r2SCAN+rVV10+SOC predicts that an ultrathin sheet of PtSn₂Se₆ [P3̄1m, #162] (2-layer-thick film) has an E_vac − E_CBM of 4.72 eV.
r2SCAN gives the point defect Ga_In (6-fold site) in In₄PdLa [P2₁/m, #11] (1 in every 16 substituted) an energy of substitution of 0.32 eV.
HSE06 predicts that the (100) surface of Fr2TaOCl5 [I4mm] (10.6 Å film) has a calculated electronic band gap of 3.98 eV.
PBEsol gives the point defect Ge_B (site 2 of 2) in SrB₄O₇ [Pmn2₁, #31] (1 in every 16 substituted) (remark: doubtful: the cell isn't fully relaxed) a cell spin magnetic moment of 1 μ_B and a largest atomic spin magnetic moment of 0.170 μ_B.
OFR2 predicts that Ni substituting for Pt (next to 2 Pt, 4 Si, 4 Ti and 2 Zr) in ZrTiPt2Si2 [Pmc21] (1 in 8) (remark: doubtful: it includes the strain energy of another functional's geometry) has an energy of substitution of 0.61 eV.
HSE06 gives a SnSrRb₂Te₄(001) slab [I4̄2m, #121] (8.0 Å thick) an E_vac − E_CBM of 4.04 eV.
TASK predicts that the point defect H_O (site 3 of 5) in monoclinic Gd₂O₃ (1 in every 18 substituted) has a cell spin magnetic moment of 85 μ_B and a largest atomic spin magnetic moment of 6.815 μ_B.
HSE06+D3(BJ) predicts that the point defect As_Bi in Bi₂Sr₃Se₆ [R3̄m, #166] (1 in every 6 substituted) has a calculated max. energy gap near EF of 1.107 eV and a calculated E_gap (HOMO-LUMO) of 1.107 eV.
HSEsol gives an In₃Au₃Sb(101̄1) slab [R3̄, #148] (13.2 Å thick) an electronic DOS in a window of about ±0.2 eV centered on the Fermi energy of 0.301 states/eV per atom.
PBEsol gives a Sn₄PSe₃(100) slab [I4/mmm, #139] (5.8 Å thick) a specific surface energy of 0.22 J/m².
HSE06 gives the point defect Cu_Pt in PtSrBa [F4̄3m, #216] (1 in every 8 substituted) (remark: doubtful: it includes the strain energy of another functional's geometry) an energy of substitution of 2.09 eV.
RPA@r2SCAN predicts that Ni8B3C [P422] (remark: doubtful: the cell and its end members may not have kept one structure) has an energy of mixing ΔE_mix (reference states: Ni₂B and Ni₂C, both in space group I4/mcm) of 5.009 meV atom⁻¹.
r2SCAN+SOC gives a Zn₄CuIr₃(100) slab [I4/mmm, #139] (4.2 Å thick) (remark: doubtful: it includes the strain energy of another functional's geometry) a specific surface energy of 1.73 J/m².
r2SCAN+rVV10 predicts that Ag3CuF8 [R-3m] has a largest atomic spin magnetic moment of 1.087 μ_B.
MACE-MPA-0 (machine-learned potential) gives a Fe₃RuTa₂(101̄0) slab [P6₃/mmc, #194] (4.1 Å thick) a specific surface energy of 2.63 J/m².
r2SCAN-L gives a SnInI₃(001) slab [C2/m, #12] (11.6 Å thick) an ionization energy of 5.53 eV.
PET-OMAD-S (machine-learned potential) predicts that Ti₃HfCN₂ [P1, #1] has a S-wave velocity of the polycrystalline material of 4.080 km/s and a Debye temperature ΘD from the average sound velocity of 598.4 K.
HSE06 predicts that the point defect Ge_O (site 1 of 4) in grossite Al₄CaO₇ (1 in every 28 substituted) has a unit-cell edge length a of 13.18 angstrom, a length of lattice vector b of 9.030 angstrom, a lattice constant c of 5.355 angstrom, an avg. dopant–NN distance (2 neighbors) of 2.315 angstrom and a relative variation of the volume per atom of 3.807 %.
PBEsol+DMFT gives the point defect S_P (3-fold site) in NiRhP [P31m, #157] (1 in every 9 substituted) a maximum dynamically screened moment of a d shell in the paramagnetic state of 0.040 μ_B and a largest instantaneous d-shell magnetic moment of 1.192 μ_B.
PET-OMAD-S (machine-learned potential) predicts that PdPtMgGe [F4̄3m, #216] has a lowest zone-center optical phonon frequency (negative if imaginary) of 80.10 1/cm.
r2SCAN predicts that the neutral point defect Ta_Nb (site 6 of 6) in Nb₆TaC₃N₄ [Cm, #8] (calculated in a cell of 42 atoms) has an electronic DOS in a window of about ±0.4 eV centered on the Fermi energy of 0.458 states/eV per atom.
HSE06 gives Ga₂InBa₅ [I4/mcm, #140] an electronic DOS in a window of about ±0.4 eV centered on the Fermi energy of 0.873 states/eV per atom.
PBEsol gives Co₂FeCr₃Y₂C₂ [Fmmm, #69] (remark: not the ground state) a Cr–neighbour distance averaged over the 2 closest atoms of 2.000 angstrom.
LDA predicts that the point defect Ga_Si in CdSiP₂ [I4̄2d, #122] (1 in every 8 substituted) has a calculated max. energy gap near EF of 1.241 eV and a calculated E_gap (HOMO-LUMO) of 0.000 eV. In experiments on undoped CdSiP2 (chalcopyrite, I-42d), the band gap is 2.2 eV (0 K).
HSE06 gives Sc3Pd2Al3Si [P-62m] an electronic DOS in a window of about ±0.2 eV centered on the Fermi energy of 0.226 states/eV per atom.
r2SCAN gives the neutral point defect v_Mo (site 1 of 3) in VMo₃S₅Se₃ [Pm, #6] (24-atom cell, chemical potentials of the pure elements) (remark: doubtful: it includes the strain energy of another functional's geometry) a ΔEf of 5.57 eV.
rev-vdW-DF2 predicts that a GaPtZr₄(100) slab [I422, #97] (10.0 Å thick) (remark: doubtful: it includes the strain energy of another functional's geometry) has a specific surface energy of 2.09 J/m².
r2SCAN predicts that the point defect S_As in CaSr₂NAs [Imma, #74] (1 in every 6 substituted) has an energy of substitution of -0.14 eV.
r2SCAN predicts that a (100)-oriented film of Zn₆Ir₃Mg₂ (thickness: approx. 9 Å, indexing: ordered cell, substitution: Cd for outermost Mg) has an electronic DOS in a window of about ±0.2 eV centered on the Fermi energy of 0.430 states/eV per atom.
WC gives ordered Ag₂Si₀.₅Ge₀.₅S₃ [Cm, #8] a calculated electronic band gap of 0.77 eV.
LDA predicts that the point defect Ru_Hf in HfS₃ [P2₁/m, #11] (1 in every 8 substituted) has a calculated max. energy gap near EF of 1.048 eV and a calculated E_gap (HOMO-LUMO) of 1.048 eV. In the lab, undoped HfS3 (P21/m) shows a band gap of 1.95 eV.
PBEsol gives a CuAgCo(100) slab [C2/m, #12] (11.9 Å thick) an E_vac − EF of 4.34 eV.